First-principles data

Crystal & Symmetry & System & Functional & Remark & Result & experimental value \\
\hline
orthorhombic Pb2SSe & Pmm2, no. 25 & - & MS2 & doubtful & direction-averaged hole mass m_h (harmonic mean) 0.133 mₑ & - \\
anti-Ruddlesden-Popper Sr4Sb2O & I4/mmm & - & PBEsol & - & direction-averaged hole mass m_h (harmonic mean) 0.259 mₑ; G_VRH 29.77 GPa; polycrystalline Young's modulus (Hill) 73.25 GPa; c11 95.10 GPa; c12 21.42 GPa & - \\
cubic MoZnSr2O6 & Fm-3m, no. 225 & under 4.5 GPa & PBE & doubtful & direction-averaged hole mass m_h (harmonic mean) 0.704 mₑ & - \\
rhombohedral FeY2NaO6 & R-3, no. 148 & uniaxial strain ∥ [0001]: -1.5% & LDA & - & direction-averaged hole mass m_h (harmonic mean) 0.854 mₑ; maximum site-projected spin moment 2.478 Bohr magnetons & - \\
2H-WSe2 & - & -1% equibiaxial strain in (0001) & GFN1-xTB (tight binding) & - & direction-averaged hole mass m_h (harmonic mean) 0.845 mₑ; energy relative to the unstrained structure 2.422 meV per atom; mean in-plane stress σ_∥ (positive = tensile) -2.109 GPa & WSe2 (monolayer, P63/mmc): hole mass 0.45 m_e (monolayer, temperature dependence of Shubnikov-de Haas oscillation amplitude) \\
orthorhombic Hf2SrBaO6 & Cmmm, no. 65 & - & PBE & doubtful & direction-averaged hole mass m_h (harmonic mean) 1.305 mₑ & - \\
monoclinic InScY2N4 & P2/m, no. 10 & -2.4% equibiaxial strain in (001) & r2SCAN & - & direction-averaged hole mass m_h (harmonic mean) 0.498 mₑ & - \\
monoclinic PdPtSe2S2 & P2_1/c, no. 14 & (001) plane strained biaxially by +1.6%, remaining dimensions unchanged & PBEsol & - & direction-averaged hole mass m_h (harmonic mean) 0.715 mₑ; energy relative to the unstrained structure 3.867 meV per atom; mean in-plane stress σ_∥ (positive = tensile) 1.885 GPa & - \\
CsCu3S2 & P-3m1 & -4.5% uniaxial strain along [1-100] & r2SCAN+D3(BJ) & - & direction-averaged hole mass m_h (harmonic mean) 0.691 mₑ & - \\
monoclinic InAl6YN8 & C2/m, no. 12 & under 12 GPa & PBE & doubtful & direction-averaged hole mass m_h (harmonic mean) 0.680 mₑ & - \\
trigonal MoSnCaO6 & P312, no. 149 & - & r2SCAN & doubtful & direction-averaged hole mass m_h (harmonic mean) 4.040 mₑ & - \\
rhombohedral Ga2InP3 & R3, no. 146 & - & TASK & - & direction-averaged hole mass m_h (harmonic mean) 0.289 mₑ & - \\
Be2C & Fm-3m & - & PBEsol & - & direction-averaged hole mass m_h (harmonic mean) 0.298 mₑ & - \\
monoclinic Ag2CO3 & C2/m, no. 12 & - & mBJ & doubtful & direction-averaged hole mass m_h (harmonic mean) 1.797 mₑ & - \\
Al3GaSb2As2 & Cmm2 & - & PBE & - & direction-averaged hole mass m_h (harmonic mean) 0.174 mₑ & - \\
ferroelectric NbLiO3 & - & under 6 GPa & PBEsol & doubtful & direction-averaged hole mass m_h (harmonic mean) 1.703 mₑ & - \\
trigonal Mo4S3Se4Te & P3m1, no. 156 & - & r2SCAN & - & direction-averaged hole mass m_h (harmonic mean) 1.136 mₑ & - \\
hexagonal Tl2Se & P6_3/mmc, no. 194 & under 0.5 GPa & GLLB-SC & doubtful & direction-averaged hole mass m_h (harmonic mean) 0.647 mₑ & - \\
InGa3Se3S & P3m1 & at 4.5 GPa & r2SCAN+D3(BJ) & - & direction-averaged hole mass m_h (harmonic mean) 0.263 mₑ & - \\
orthorhombic GeS & Pnma, no. 62 & uniaxial strain ∥ [001]: +2% & GLLB-SC & doubtful & direction-averaged hole mass m_h (harmonic mean) 0.551 mₑ & unstrained GeS (orthorhombic layered, Pnma): hole mass 1.59 m_e (along b, 77 K, ARPES) \\
rhombohedral Al3LuO6 & R3, no. 146 & - & PBE+D3 & - & direction-averaged hole mass m_h (harmonic mean) 2.349 mₑ & - \\
rhombohedral RuLaSr2O6 & R-3, no. 148 & -1.5% equibiaxial strain in (11-20) & vdW-DF & doubtful & direction-averaged hole mass m_h (harmonic mean) 3.642 mₑ & - \\
rhombohedral CdHgTe2 & R3m, no. 160 & with the lattice vectors of PbCdTe2 & optB88-vdW & doubtful: the gap is so narrow that the bands may be inverted & direction-averaged hole mass m_h (harmonic mean) 0.128 mₑ & - \\
rhombohedral Zn2Cd3S3Se2 & R3m, no. 160 & uniaxial strain ∥ [1-100]: -4.5% & LDA & - & direction-averaged hole mass m_h (harmonic mean) 0.245 mₑ & - \\
monoclinic TaAlO4 & C2/m, no. 12 & -3% equibiaxial strain in (001) & PBE & doubtful & direction-averaged hole mass m_h (harmonic mean) 2.401 mₑ & - \\
trigonal Sc2YLaO6 & P-3m1, no. 164 & +1% equibiaxial strain in (10-10) & PBE & - & direction-averaged hole mass m_h (harmonic mean) 1.640 mₑ; energy relative to the unstrained structure 1.653 meV per atom; mean in-plane stress σ_∥ (positive = tensile) 2.039 GPa & - \\
orthorhombic Ti3HfO8 & Cmmm, no. 65 & +3% equibiaxial strain in (100) & PBEsol & - & direction-averaged hole mass m_h (harmonic mean) 2.340 mₑ; energy relative to the unstrained structure 31.59 meV per atom; mean in-plane stress σ_∥ (positive = tensile) 14.91 GPa & - \\
orthorhombic Ti2ZrPb3O9 & Cmmm, no. 65 & - & AM05 & doubtful & direction-averaged hole mass m_h (harmonic mean) 0.490 mₑ & - \\
rhombohedral GaScMg3O6 & R3m, no. 160 & shear strain of +1.5% between the [1-100] and [0001] directions & PBEsol & - & direction-averaged hole mass m_h (harmonic mean) 1.211 mₑ; energy relative to the unstrained structure 0.454 meV per atom; τ 0.840 GPa & - \\
rhombohedral TaBiBa2O6 & - & (0001) plane strained biaxially by +2%, remaining dimensions unchanged & PBEsol & doubtful & direction-averaged hole mass m_h (harmonic mean) 0.444 mₑ & - \\
cubic Ti3SiC4 & P-43m, no. 215 & - & PBE & - & direction-averaged hole mass m_h (harmonic mean) 1.315 mₑ & - \\
monoclinic GaIn2Sc2N5 & Cm, no. 8 & - & PBEsol & - & direction-averaged hole mass m_h (harmonic mean) 0.470 mₑ & - \\